Simulation summary

chalcopyrite copper indium sulfide [I4̄2d], Ag dopant on a Cu site, 1 in 8 | GGA-PBE | a-axis lattice constant 5.616 Å | lattice constant c 11.29 Å | mean dopant–neighbour distance over the 4 closest atoms 2.532 Å | volume change per atom 1.722 %
tungstenite (tungsten disulfide) [P6₃/mmc] | r2SCAN+D3(BJ) | a-axis lattice constant 3.169 Å | lattice constant c 12.40 Å | calculated density 7.640 g cm⁻³ | mean nearest-neighbor separation 2.405 Å | average interlayer distance d 6.198 Å; vs observed: a = 3.154, c = 12.362 Å (tungstenite), density 7.4 g/cm³
Mg₂In [P6̄2m], Au dopant on a Mg site (12-fold site), 8.33% Au | GGA-PBEsol | a-axis lattice constant 8.232 Å | lattice constant c 3.348 Å | mean dopant–neighbour distance over the 12 closest atoms 3.096 Å | volume change per atom -2.590 %
HfSn₂SiO₈ [Cmm2] | GGA-PBEsol | a-axis lattice constant 6.556 Å | unit-cell edge length b 6.570 Å | lattice constant c 6.173 Å
FeCoSi4 [R-3m], Al substituting for Fe, 1 in 4 | GGA-PBE | a-axis lattice constant 3.839 Å | lattice constant c 18.82 Å | mean dopant–neighbour distance over the 8 closest atoms 2.521 Å | volume change per atom 3.318 %
In₂AlGaAs₃Sb [Pm] | GGA-PBEsol | a-axis lattice constant 6.913 Å | unit-cell edge length b 4.204 Å | lattice constant c 7.361 Å
MgZnCl4 [P-1] | PBE+D3(BJ) | a-axis lattice constant 3.584 Å | unit-cell edge length b 6.198 Å | lattice constant c 6.200 Å | calculated density 2.961 g cm⁻³ | mean nearest-neighbor separation 2.478 Å | mean Cl–neighbor distance (3 nearest neighbors) 2.485 Å
gold(I) sulfide [Pn3̄m] | GGA-PBE | a-axis lattice constant 5.365 Å
BaSrO2 [P4/mmm], Cs substituting for Ba, 1 in 8 | GGA-PBE | a-axis lattice constant 3.853 Å | lattice constant c 5.448 Å | mean dopant–neighbour distance over the 6 closest atoms 2.858 Å | volume change per atom 0.817 %
Sn2BiSb3Te8 [Cm] | rev-vdW-DF2 | a-axis lattice constant 27.80 Å | unit-cell edge length b 4.387 Å | lattice constant c 7.607 Å | calculated density 6.588 g cm⁻³ | mean nearest-neighbor separation 3.082 Å | conventional unit-cell parameter β 95.32 °
InSbSTe2, sheet | GGA-PBEsol | a-axis lattice constant 4.125 Å | mean nearest-neighbor separation 2.825 Å | out-of-plane distance between the outermost atoms 6.754 Å | mean S–neighbor distance (3 nearest neighbors) 2.690 Å
NbS2, Cl substituting for S in a sheet, 1 in 24 | GGA-PBEsol | a-axis lattice constant 3.342 Å | out-of-plane distance between the outermost atoms 3.253 Å | mean dopant–neighbour distance over the 3 closest atoms 2.665 Å | per-atom area change ΔA/A0 0.898 %
ordered SnSe₁.₂₅S₀.₇₅ [Cm] | r2SCAN+D3(BJ) | a-axis lattice constant 13.02 Å | unit-cell edge length b 7.527 Å | lattice constant c 6.148 Å | calculated density 5.322 g cm⁻³ | mean nearest-neighbor separation 2.635 Å | conventional unit-cell parameter β 90.35 °
TiCoCu2 [Pmmm] | GGA-PBE | a-axis lattice constant 2.588 Å | unit-cell edge length b 3.926 Å | lattice constant c 4.906 Å | calculated density 7.793 g cm⁻³ | mean nearest-neighbor separation 2.406 Å | separation of the closest pair of atoms 2.360 Å
ordered PtGe₀.₅Si₀.₅ [Pmc2₁], Ga dopant on a Si site, 1 in 8 | GGA-PBE | a-axis lattice constant 3.701 Å | unit-cell edge length b 6.107 Å | lattice constant c 5.731 Å | mean dopant–neighbour distance over the 8 closest atoms 2.741 Å | volume change per atom 0.149 %
TiCuAl₂ [P4/mmm] | GGA-PBEsol | a-axis lattice constant 2.852 Å | lattice constant c 7.054 Å | calculated density 4.786 g cm⁻³ | mean nearest-neighbor separation 2.625 Å | separation of the closest pair of atoms 2.567 Å
LaHg₂ [P6/mmm], under -3% of biaxial strain in the (0001) plane | GGA-PBE | a-axis lattice constant 4.933 Å | lattice constant c 3.782 Å; vs observed: unstrained LaHg2 (AlB2 type, P6/mmm): a = 4.958, c = 3.64 Å
rubidium hexafluorobismuthate [R3̄], under +2% of biaxial strain in the (0001) plane | GGA-PBE | a-axis lattice constant 8.174 Å | lattice constant c 8.121 Å; vs observed: unstrained RbBiF6 (R-3): a = 7.71, c = 7.89 Å (powder)
ordered Al₀.₂₅Ga₀.₇₅Sb [P4̄3m], In dopant on an Al site, 1 in 4 | GGA-PBE | a-axis lattice constant 6.251 Å | mean dopant–neighbour distance over the 4 closest atoms 2.830 Å | volume change per atom 1.733 %
BaSrCa₂Sn₂ [Pmn2₁], K dopant on a Ca site (site 2 of 2), 1 in 8 | GGA-PBEsol | a-axis lattice constant 5.152 Å | unit-cell edge length b 8.525 Å | lattice constant c 9.753 Å | mean dopant–neighbour distance over the 4 closest atoms 3.385 Å | volume change per atom 1.394 %
PtCu₄ [R3̄m] | GGA-PBEsol | a-axis lattice constant 2.624 Å | lattice constant c 30.87 Å | calculated density 12.15 g cm⁻³ | mean nearest-neighbor separation 2.518 Å | separation of the closest pair of atoms 2.491 Å
CsRbSb₂O₆ [Fm3̄m] | r²SCAN | a-axis lattice constant 8.163 Å
ScNbC2 [R-3m] | GGA-PBEsol | a-axis lattice constant 3.175 Å | lattice constant c 15.77 Å
B20 CoGe [P213] | GGA-PBEsol | a-axis lattice constant 4.568 Å; vs observed: a = 4.631 Å (B20 (FeSi type), X-ray powder diffraction)
Ta₂Nb₂Mo₂C₃ [C2/m] | GGA-PBEsol | a-axis lattice constant 11.06 Å | unit-cell edge length b 3.083 Å | lattice constant c 7.155 Å | calculated density 10.82 g cm⁻³ | mean nearest-neighbor separation 2.138 Å | conventional unit-cell parameter β 102.8 °
BiSbSe3, sheet | GGA-PBE | a-axis lattice constant 4.120 Å | unit-cell edge length b 7.182 Å | out-of-plane distance between the outermost atoms 6.985 Å
CoCuAl [I4mm] | GGA-PBEsol | a-axis lattice constant 2.833 Å | lattice constant c 8.608 Å | calculated density 7.183 g cm⁻³ | mean nearest-neighbor separation 2.429 Å | separation of the closest pair of atoms 2.405 Å
CoNiSi₄ [R3̄m], Al dopant on a Si site (next to 4 Ni), 4.17% Al | GGA-PBE | a-axis lattice constant 3.806 Å | lattice constant c 37.51 Å | mean dopant–neighbour distance over the 4 closest atoms 2.388 Å | volume change per atom 0.466 %
AlBN₂ [P4̄m2] | GGA-PBE | a-axis lattice constant 2.813 Å | lattice constant c 4.142 Å
B6P [R-3m] | r²SCAN | a-axis lattice constant 5.976 Å | lattice constant c 11.83 Å; vs observed: a = 5.984, c = 11.85 Å (rhombohedral)
4H-tin disulfide, As dopant on a S site (site 1 of 2), 1 in 16 | PBE+D3(BJ) | a-axis lattice constant 3.663 Å | lattice constant c 11.72 Å | mean dopant–neighbour distance over the 3 closest atoms 2.736 Å | volume change per atom 0.520 %
rock-salt SrTe [Fm-3m] | GGA-PBE | a-axis lattice constant 6.717 Å | calculated density 4.717 g cm⁻³ | mean nearest-neighbor separation 3.358 Å | separation of the closest pair of atoms 3.358 Å; vs observed: a = 6.65 Å (rock salt), density 4.83 g/cm³ (rock-salt)